Computed values

| Formula | Space group | System | Functional | Remark | Total (electronic + ionic) dielectric constant | experimental value |
|---|---|---|---|---|---|---|
| ordered Ga0.2Al0.8P0.8As0.2 | R3m | at 8 GPa | r2SCAN+D4 | - | 9.6 | - |
| PbBr2 | Pnma | on the lattice of PbCl2 | PBEsol | - | 26.0 | unstrained PbBr2 (C23, Pnma): static permittivity = 30 (at 0.5 to 1 MHz) |
| Rb2PdF6 | Fm-3m | -2% biaxial strain in the (001) plane | PBEsol | - | 5.5 | - |
| YAlO3 | R-3c | +1% biaxial strain in the (0001) plane | PBEsol | doubtful | 50.0 | unstrained YAlO3 (Pnma): static permittivity = 16 (300 K, at 10 GHz) |
| Mg2ZnO3 | P-3m1 | +0.8% uniaxial strain along [0001] | r2SCAN+D4 | - | 13.5 | - |
| Ga2AlP2As | P3m1 | at 2 GPa | PBEsol | - | 12.3 | - |
| KO3Br | R3m | +4.5% shear strain between [0001] and [11-20] | PBEsol | - | 6.9 | unstrained KO3Br (R3m): static permittivity = 7.3 (298 K, at 2 MHz) |
| Na2Cd3Se4 | P-43m | - | PBEsol | doubtful | 10.1 | - |
| MgCd2ZnS4 | Pm | - | r2SCAN+D4 | - | 8.0 | - |
| Hf4S7Se | P3m1 | -2.25% biaxial strain in the (0001) plane | PBE+D3(BJ) | doubtful | 34.1 | - |
| CsCl-type CsBr | Pm-3m | -2.4% biaxial strain in the (110) plane | PBEsol | - | 7.4 | unstrained CsBr (Pm-3m): static permittivity = 6.38 (4.2 K) |
| Ga2Al3As5 | I-4m2 | +0.8% biaxial strain in the (001) plane | PBE | doubtful | 13.8 | - |
| MgBe2N2 | P-3m1 | - | LDA | - | 11.4 | - |
| AlNbO4 | P-4m2 | - | PBE | - | 185.8 | AlNbO4 (C2/m): static permittivity = 12 (ceramic, at microwave frequency) |
| GaAlN2 | P3m1 | - | PBE | - | 9.8 | - |
| cubic SrTiO3 | Pm-3m | at 16 GPa | PBE | doubtful | 155.2 | SrTiO3 (Pm-3m) at ambient pressure: static permittivity = 310 (293 K) |
| Ca2ScTaO6 | Pmm2 | - | PBE | - | 64.1 | - |
| Li8PtO6 | R-3 | at 2.5 GPa | PBEsol | - | 9.7 | - |
| Ba2SnTiO6 | Fm-3m | +1% biaxial strain in the (001) plane | PBE | - | 43.9 | - |
| Sc2InN3 | P-3m1 | +2% uniaxial strain along [0001], other dimensions held | r²SCAN | - | 46.4 | - |
| zinc-blende ZnS | F-43m | - | PBEsol | - | 9.0 | static permittivity = 8.2 (cubic, single crystal, free (constant stress)) |
| HfSnO4 | I41/amd | - | PBEsol | - | 26.8 | - |
| cubic perovskite KZnF3 | Pm-3m | -0.8% uniaxial strain along [001] | r²SCAN | - | 8.3 | unstrained KZnF3 (Pm-3m): static permittivity = 8.85 |
| 3C-SiC | F-43m | at 12 GPa | PBEsol | - | 10.2 | SiC (3C, F-43m) at ambient pressure: static permittivity = 9.7 (298 K) |
| ordered ScIn0.5Ga0.5O3 | R3 | +3% uniaxial strain along [1-100] | r2SCAN+D3(BJ) | - | 16.7 | - |
| 2H-AlN | - | +0.75% shear strain between [0001] and [1-100] | PBEsol | - | 8.6 | unstrained AlN (hexagonal, P63mc): static permittivity = 8.5 |
| β-NaFeO2-type MgSiN2 | - | +2.4% biaxial strain in the (010) plane | PBEsol | - | 9.1 | unstrained MgSiN2 (Pna21): static permittivity = 9.5 (powder) |
| β-NaS | P63/mmc | +3% biaxial strain in the (11-20) plane | PBEsol | doubtful | 8.3 | - |
| BeZnO2 | P3m1 | - | PBE | - | 10.3 | - |
| YAl3N4 | P3m1 | - | PBEsol | - | 11.0 | - |
| Ba2ZrSnO6 | P4/mmm | +1.2% biaxial strain in the (110) plane | PBEsol | - | 34.3 | - |
| BaBe3O4 | P-62c | on the lattice of SrBe3O4 | PBE | - | 7.6 | - |